Calculated properties

| compound | space group | system | theory | remark | result | experiment |
|---|---|---|---|---|---|---|
| GaAl2N3 | I-4m2 | - | DFT (LDA) | - | mean atomic volume 11 A^3/atom | - |
| SiGeO4 | Cmmm | - | DFT-PBEsol | without LO-TO splitting | highest phonon wavenumber at q = 0 (without LO–TO splitting) 872 cm⁻¹ | - |
| Na2Te | Fm-3m | - | HSE06@PBE | - | calculated direct gap E_g,dir 2.839 eV | - |
| YScAlN3 | P3m1 | - | PBEsol on HSE06 bands with spin–orbit coupling | - | hole mobility perpendicular to the c axis at 300 K 206.7 cm² V⁻¹ s⁻¹; c-axis hole mobility at 300 K 511.0 cm² V⁻¹ s⁻¹; mean in-plane hole mobility at 300 K (plane of strain) 206.7 cm² V⁻¹ s⁻¹; hole mobility μ_⊥ at 300 K (perpendicular to the strain plane) 511.0 cm² V⁻¹ s⁻¹ | - |
| TiNiSi | F-43m | ε_[001] = +1.2%, uniaxial | TASK | - | orientationally averaged effective hole mass (harmonic average) 0.898 m_e | - |
| MgGeN2 | R3m | +0.75% biaxial strain in the (0001) plane | DFT-PBE | - | E(ε) − E(0) 1.261 meV per atom; ⟨σ_∥⟩ (tension positive) 2.255 GPa | - |
| zinc-blende CdSe | - | -2.4% uniaxial deformation along [001], cell otherwise fixed | rSCAN | - | electron band mass 0.09 m_e | CdSe (F-43m): electron mass 0.119 m_e (film, doped, 10.5 nm, 4.2 K, cyclotron resonance) |
| Ga2AlN3 | P-3m1 | - | MACE-MPA-0 (machine-learned potential) | - | mean atomic volume 9 A^3/atom | - |